Calculated properties

| Compound | Symmetry | System | Theory | Result | measured |
|---|---|---|---|---|---|
| gallium aluminum telluride GaAlTe3 | Cc, no. 9 | - | DFT-HSE06 | theoretical band gap 1.40 eV | - |
| B3 AlP | - | - | derived from AMSET without the carriers' screening of phonons (r²SCAN's bands fitted to HSE06's, with spin-orbit coupling), and from the phonons' Boltzmann equation (r²SCAN+rVV10) | peak figure of merit with electrons at 600 K for the lattice scaled from 300 K 0.0262 | - |
| Y3Cu6Sn5 intermetallic | Immm, no. 71 | - | DFT-r2SCAN | phonon-limited resistivity at 300 K along the best direction in r2SCAN 22.18 μΩ cm | - |
| Ta2MnAl3 intermetallic | P63/mmc, no. 194 | (20-21) slab | DFT-r2SCAN | work function 4.29 eV | - |
| thorium aluminum germanide Th4AlGe | I422, no. 97 | - | r²SCAN+rVV10 | net moment 0.00 μB per atom | - |
| scandium palladium germanide ScPdGe | P-62m, no. 189 | - | DFT-r2SCAN | bulk modulus 132 GPa | - |
| La6CoHg2 intermetallic | Amm2, no. 38 | (001) slab, treated as non-magnetic | DFT-r2SCAN | surface energy 0.77 J/m² | - |
| BaCuScS3 | Cmcm | - | DFT-r2SCAN | energy of formation -1.89 eV per atom | - |
| TiSeBr | P21/m, no. 11 | - | r²SCAN+D4 | net moment 0.00 μB per atom | - |
| CuPO3F | P-1, no. 2 | - | HSE06+D3 | volume 12.9 Å³ per atom | volume 13.04 Å³/atom (120 K, diffraction) |
| silver copper tantalum telluride Ag2CuTaTe4 | P-42m, no. 111 | - | DFT-r2SCAN | lattice thermal conductivity along a at 300 K by the Boltzmann equation in r2SCAN 2.37 W/(m K); lattice thermal conductivity along b at 300 K by the Boltzmann equation in r2SCAN 2.37 W/(m K); lattice thermal conductivity along c at 300 K by the Boltzmann equation in r2SCAN 3.26 W/(m K); free path beyond which half of the heat is carried at 300 K by the Boltzmann equation in r2SCAN 123.8 nm; mean lattice thermal conductivity with one isotope of each element at 300 K by the Boltzmann equation in r2SCAN 2.68 W/(m K); share of the heat-carrying phonons' scattering that is by four-phonon collisions at 300 K by the Boltzmann equation in r2SCAN 16.3 % | - |
| lithium nickel oxide Li2NiO3 | C2/m, no. 12 | - | Boltzmann equation in r²SCAN+U | share of the lattice thermal conductivity that is tunnelling between modes at 300 K by the Boltzmann equation in r2SCAN+U 4.55 %; ratio of the best direction's lattice thermal conductivity to the worst's at 300 K by the Boltzmann equation in r2SCAN+U 1.95; lattice thermal conductivity in its worst direction at 300 K by the Boltzmann equation in r2SCAN+U 7.98 W/(m K); mean width of the phonons, as a share of their frequency, at 300 K by the Boltzmann equation in r2SCAN+U 2.00 %; mean lattice thermal conductivity at 300 K by the Boltzmann equation in r2SCAN+U 12.50 W/(m K) | - |
| ordered Hf0.25Zr0.75 | P63/mmc, no. 194 | - | linear response in r²SCAN | electron-phonon coupling λ 0.47 | - |
| niobium cobalt silicide Nb2Co3Si | P63/mmc, no. 194 | - | DFT-r2SCAN | shear modulus 120 GPa; Young's modulus 304 GPa | - |
| indium selenide In2Se3 | Cc, no. 9 | temperature: 600, bands: hse06, carriers: holes, doping: 19 | derived from AMSET without the carriers' screening of phonons (r²SCAN's bands fitted to HSE06's, with spin-orbit coupling), and from the phonons' Boltzmann equation (r²SCAN+rVV10) | peak figure of merit with holes at 600 K for the lattice scaled from 300 K 0.183 | - |
| HgCdTe2 | R3m | - | HSEsol | volume 34.0 Å³ per atom | - |